{"compound": "Er₂NO", "space_group": "R3̄m", "method": "r2SCAN+SOC", "remark": "not the ground state", "magnetization M [μB/atom]": 1.37}
{"compound": "GeBi₂Te₄", "space_group": "R3̄m", "system": "(101̄0) plane strained biaxially by +2%, remaining dimensions unchanged", "method": "LDA", "remark": "doubtful", "harmonic average of the effective mass of holes over crystal directions [m_e]": 0.304}
{"compound": "C₁₈H₈N₄O₂", "space_group": "C2/m", "system": "P = 4 GPa", "method": "optB86b-vdW", "harmonic average of the effective mass of holes over crystal directions [m_e]": 1.640}
{"compound": "Ag2MnF6", "space_group": "C2/m", "method": "GGA-PBEsol", "remark": "without LO-TO splitting", "highest-frequency Γ mode without LO–TO splitting [1/cm]": 548}
{"compound": "Sn4HgSeTe4", "space_group": "I4mm", "method": "GGA-PBEsol", "volume per atom [Å^3/atom]": 29.4}
{"compound": "TaW₃Cu₂", "space_group": "Cmmm", "system": "-3% uniaxial deformation along [010]", "method": "MVS", "calculated band gap [eV]": 0.00}
{"compound": "TiCo4Al3", "space_group": "P4/mmm", "system": "-1.2% biaxial strain in the (110) plane", "method": "r²SCAN", "lattice strain Δd/d_0 of the (110) planes [%]": 0.821}
{"compound": "VZnGa", "space_group": "P6₃/mmc", "system": "P = 1.5 GPa", "method": "r²SCAN", "remark": "doubtful", "m_L (most magnetic element) [Bohr magnetons]": -0.023}
{"compound": "CaC₂", "space_group": "I4/mmm", "system": "biaxial ε_∥ = +1.5%, (001) plane", "method": "GGA-PBEsol", "volume per atom [Å^3/atom]": 15.9, "experimental value": "unstrained CaC2 (P-1): volume = 16.32 Å³/atom (diffraction)"}
{"compound": "TaPt4Al5", "space_group": "P4/mmm", "method": "HSE12s", "calculated band gap [eV]": 0.00}
{"compound": "Ti2PtAl3", "space_group": "R-3m", "method": "PBEsol+SOC", "ΔH_f [eV per atom]": -0.66}
{"compound": "AlB2", "space_group": "P6/mmm", "system": "-2% uniaxial strain along [1-100]", "method": "MS1", "volume per atom [Å^3/atom]": 8.5}
{"compound": "CdMgSe₂", "space_group": "Pmmn", "method": "vdW-DF2", "volume per atom [Å^3/atom]": 30.6}
{"compound": "GeF₄", "space_group": "I4̄3m", "system": "P = 2 GPa", "method": "r2SCAN+D3(BJ)", "lattice parameter a [Å]": 5.102, "calculated density [g/cm³]": 3.717, "mean distance to the closest neighbouring atom [Å]": 1.698, "experimental value": "GeF4 (phase not stated) at ambient pressure: density = 3.148 g/cm³ (78 K)"}
{"compound": "Cr2Te3", "space_group": "R-3", "method": "AM05", "electronic DOS in a window of about ±0.2 eV centered on the Fermi energy [states/eV per atom]": 0.339, "spin polarisation near the Fermi level [%]": 80.45, "max. atomic spin moment m_s [Bohr magnetons]": 3.302, "experimental value": "Cr2Te3 (P-31c): ordered moment = 2.78 μB (for Cr, the largest of three Cr sites, by neutron scattering, on a single crystal)"}
{"compound": "CaZrN₂", "space_group": "P4/nmm", "method": "HSE", "lattice parameter a [Å]": 3.944, "length of lattice vector c [Å]": 8.220, "calculated density [g/cm³]": 4.138, "mean distance to the closest neighbouring atom [Å]": 2.123}
{"compound": "Rh₅PtAl₆", "space_group": "Cmmm", "method": "vdW-DF-C09", "calculated band gap [eV]": 0.00}
{"compound": "Ta₂Co₂Ag", "space_group": "P4/mbm", "method": "r²SCAN", "electronic DOS in a window of about ±0.2 eV centered on the Fermi energy [states/eV per atom]": 0.670, "Hill-averaged shear modulus G_H [GPa]": 85.12, "Young's modulus (Voigt–Reuss–Hill average) [GPa]": 224.8, "C11 [GPa]": 284.7, "C12 [GPa]": 165.3, "C13 [GPa]": 156.6}
{"compound": "cubic CaSiO₃ perovskite", "method": "HSE", "polycrystalline Poisson's ratio ν (Hill average)": 0.217, "polycrystalline P-wave velocity [km/s]": 10.52, "polycrystalline shear wave velocity [km/s]": 6.322, "Debye characteristic temperature from elastic data [K]": 998.0, "experimental value": "CaSiO3 (wollastonite, P-1): longitudinal speed of sound = 7.48 km/s, transverse speed of sound = 4.26 km/s, Debye temperature = 594 K (from elastic constants)"}
{"compound": "Au₅Zn", "space_group": "P6̄2m", "system": "-1% uniaxial deformation along [0001]", "method": "PET-OMat-S (machine-learned potential)", "ΔE vs. the undeformed cell [meV per atom]": 0.497, "uniaxial stress σ (positive in tension) [GPa]": -0.908}
{"compound": "CaScAu₂Ge₂", "space_group": "P3̄m1", "method": "SCAN", "electronic DOS in a window of about ±0.2 eV centered on the Fermi energy [states/eV per atom]": 0.424}
{"compound": "monoclinic wolframite-type CuWO₄", "method": "GGA-PBEsol", "remark": "not the ground state", "volume per atom [Å^3/atom]": 10.7, "experimental value": "CuWO4 (P-1): volume = 11.02 Å³/atom (diffraction)"}
{"compound": "C₅H₁₃Cl₃N₂Zn", "space_group": "P2₁", "system": "P = 2 GPa", "method": "r2SCAN+rVV10", "calculated minimum direct band gap [eV]": 5.848}
{"compound": "AgIn₃As₂S₂", "space_group": "P4̄m2", "method": "PET-MAD-S 1.6 (machine-learned potential)", "Hill-averaged shear modulus G_H [GPa]": 16.10, "Young's modulus (Voigt–Reuss–Hill average) [GPa]": 43.96, "C11 [GPa]": 89.41, "C12 [GPa]": 30.64, "C13 [GPa]": 46.39, "C33 [GPa]": 65.25}
{"compound": "CrTiBr₅", "space_group": "Immm", "method": "r²SCAN", "magnetization M [μB/atom]": 0.71}
{"compound": "ScSnIO₆", "space_group": "P312", "method": "r²SCAN", "remark": "doubtful: two programs disagree under PBEsol", "mean distance to the closest neighbouring atom [Å]": 2.100}
{"compound": "HfN", "space_group": "P6₃/mmc", "system": "initialized in the P63/mmc phase", "method": "r²SCAN", "lattice parameter a [Å]": 3.144, "length of lattice vector c [Å]": 5.427, "calculated density [g/cm³]": 13.76, "mean distance to the closest neighbouring atom [Å]": 2.266, "shortest distance between hafnium and a neighbouring atom [Å]": 2.266, "experimental value": "HfN (Fm-3m): density = 14 g/cm³ (theoretical density)"}
{"compound": "MoPt₁₂", "space_group": "Im3̄", "method": "PET-OMat-S (machine-learned potential)", "wavenumber of the lowest-lying optical phonon at the Brillouin zone centre (negative if imaginary) [1/cm]": 51.90}
{"compound": "Rh7Sn3", "space_group": "C2/m", "system": "+1.5% uniaxial strain along [010]", "method": "GGA-PBEsol", "calculated band gap [eV]": 0.00}
{"compound": "MgMnAu₂", "space_group": "Fm3̄m", "method": "WC", "magnetization M [μB/atom]": 1.00}
{"compound": "BaSrLaTaO6", "space_group": "Cm", "method": "rMS-RPBEl", "median optical excitation energy [eV]": 8.272}
{"compound": "Co₂CuIn", "space_group": "P4/mmm", "method": "MACE-MPA-0 (machine-learned potential)", "remark": "doubtful: it relaxed to a cell whose proportions differ from the given one's by over 8%", "C44 [GPa]": 90.94, "polycrystalline Poisson's ratio ν (Hill average)": 0.321, "polycrystalline P-wave velocity [km/s]": 4.750, "polycrystalline shear wave velocity [km/s]": 2.441, "Debye characteristic temperature from elastic data [K]": 341.5}